Simulation summary

When Cu2Ga2S3Se (space group C2) is calculated with PBE (remark: doubtful: it includes the strain energy of another functional's geometry), the formation energy from the elements is -0.54 eV per atom.

We ran LDA on orthorhombic AgMgZn (space group #63) and found that its formation energy from the elements is -0.01 eV per atom.

When orthorhombic Ta3Nb2Si3C2 (space group #44) is calculated with optB88-vdW, the formation energy from the elements is -0.16 eV per atom.

We ran LDA on monoclinic Al5GaPAs2Sb3 (space group #6) and found that its formation energy from the elements is -0.31 eV per atom.

When rhombohedral Mo3WS4Se4 (space group #160) is calculated with r2SCAN (remark: doubtful: it includes the strain energy of another functional's geometry), the formation energy from the elements is -0.83 eV per atom.

When Sr3SnHf2O9 (space group Cmmm) is calculated with PBE (remark: doubtful: it includes the strain energy of another functional's geometry), the formation energy from the elements is -2.95 eV per atom.

When orthorhombic PtPdSi2 (space group #31) is calculated with rev-vdW-DF2, the formation energy from the elements is -0.56 eV per atom.

When ZrTiNbN3 (space group P3m1) is calculated with MACE-MPA-0 (machine-learned potential), the formation energy from the elements is -1.48 eV per atom.

When In2S3 (space group R-3c) is calculated with PBEsol, the formation energy from the elements is -0.60 eV per atom. Measurements on In2S3 (I41/amd) find a formation enthalpy of -360 kJ/mol (298 K, thermochemical tables).

When monoclinic Mo2SeTe3 (space group #6) is calculated with r2SCAN+D3(BJ), the formation energy from the elements is -0.36 eV per atom.

When orthorhombic PbGeSSe (space group #31) is calculated with PET-OMAD-S (machine-learned potential), the formation energy from the elements is -0.38 eV per atom.

We ran r2SCAN on trigonal Si2Sb3AsO14 (space group #143) and found that its formation energy from the elements is -1.69 eV per atom.

We ran LDA on orthorhombic CoNi4Al2Si3 (space group #38) (remark: doubtful: it includes the strain energy of another functional's geometry) and found that its formation energy from the elements is -0.57 eV per atom.

When monoclinic Li2Na5AgO4 (space group #12) is calculated with PBEsol (remark: doubtful: it includes the strain energy of another functional's geometry), the formation energy from the elements is -1.12 eV per atom.

When orthorhombic Cs2PbCdBr3Cl3 (space group #47) is calculated with SevenNet-0 (machine-learned potential), the formation energy from the elements is -1.48 eV per atom.

When rhombohedral Ni4GeSi3 (space group #146) is calculated with MS2 (remark: doubtful: it includes the strain energy of another functional's geometry), the formation energy from the elements is -0.26 eV per atom.

When TlAg3Se2 (space group C2/m) is calculated with MACE-MPA-0 (machine-learned potential), the formation energy from the elements is -0.19 eV per atom. Experimentally, TlAg3Se2 (phase not stated) has a formation enthalpy of -116.8 kJ/mol (298 K, EMF).

When monoclinic HfTaSe4 (space group #10) is calculated with optB88-vdW (remark: doubtful: it includes the strain energy of another functional's geometry), the formation energy from the elements is -1.08 eV per atom.

We ran revPBE on orthorhombic YInSc4AlN7 (space group #44) (remark: doubtful: it includes the strain energy of another functional's geometry) and found that its formation energy from the elements is -1.45 eV per atom.

We ran PBEsol on triclinic SnSSe (space group #1) and found that its formation energy from the elements is -0.29 eV per atom.

We ran PET-OMAD-S (machine-learned potential) on cubic CuAl3 (space group #221) and found that its formation energy from the elements is -0.03 eV per atom.

We ran PBE+D4 on cubic Mg3CdO4 (space group #221) (remark: doubtful: it includes the strain energy of another functional's geometry) and found that its formation energy from the elements is -2.24 eV per atom.

We ran r2SCAN on rhombohedral GaAlO3 (space group #155) and found that its formation energy from the elements is -2.72 eV per atom.

When orthorhombic InAu3O2 (space group #51) is calculated with r2SCAN, the formation energy from the elements is -0.13 eV per atom.

When rhombohedral Mg2Al3InS8 (space group #166) is calculated with PBE, the formation energy from the elements is -1.09 eV per atom.

We ran PBEsol on phi-AgIn2 and found that its formation energy from the elements is -0.06 eV per atom.

We ran SevenNet-0 (machine-learned potential) on Ba2SrTi3O9 (space group P-3m1) and found that its formation energy from the elements is -3.14 eV per atom.

When Y3Sb2As (space group Immm) is calculated with PBE, the formation energy from the elements is -1.28 eV per atom.

When a freestanding sheet of MoReSe2S2 is calculated with PET-MAD-S 1.6 (machine-learned potential), the formation energy from the elements is -0.58 eV per atom.

When a freestanding sheet of TaNbW2S8 is calculated with PBE, the formation energy from the elements is -0.94 eV per atom.

When orthorhombic FeNiB2 (space group #31) is calculated with PBE (remark: doubtful: it includes the strain energy of another functional's geometry), the formation energy from the elements is -0.32 eV per atom.

We ran PBE on monoclinic Pb6SSe5 (space group #10) and found that its formation energy from the elements is -0.56 eV per atom.